Calculated properties

Q: What does r2SCAN+rVV10 give for triclinic C16H17AlBrNS in P-1?
A: The cell volume per atom is 10.3 A^3/atom.

Q: What does DFT-r2SCAN give for orthorhombic YMg4Zn2 in Cmmm?
A: The cell volume per atom is 21.2 A^3/atom.

Task: estimate the r2SCAN+rVV10 result for orthorhombic Ac3SbN2 in Cmcm.
Answer: cell volume per atom 29.7 A^3/atom

Q: What does DFT-r2SCAN give for Tb-AV-22 (K3TbSi3O8(OH)2)?
A: The cell volume per atom is 13.8 A^3/atom.
When it is measured, the volume is 13.91 Å³/atom (180 K, diffraction).

Task: estimate the DFT-r2SCAN result for monoclinic Rb2BeO2 in C2/m.
Answer: cell volume per atom 19.9 A^3/atom

Q: What does DFT-r2SCAN give for SiO2 in C2/m?
A: The cell volume per atom is 18.9 A^3/atom.
In experiments on it, the volume is 19.54 Å³/atom (240 K, diffraction).

Task: estimate the r2SCAN+U result for trigonal CsLiUCl6 in P312.
Answer: cell volume per atom 34.8 A^3/atom

Q: What does r2SCAN+rVV10 give for monoclinic Tl2HgI2F2 in C2/m?
A: The cell volume per atom is 27.8 A^3/atom.